{"formula": "CuTaO3", "sg": "C2/m, no. 12", "xc": "r²SCANh", "calculated minimum direct band gap [eV]": 2.64, "calculated band gap including spin-orbit coupling [eV]": 2.56, "density ρ [g cm⁻³]": 7.08, "energy above the lowest-energy combination of other phases [meV atom⁻¹]": 39, "experiment": "CuTaO3 (R-3c): band gap 2.23 eV (powder, diffuse reflectance)"}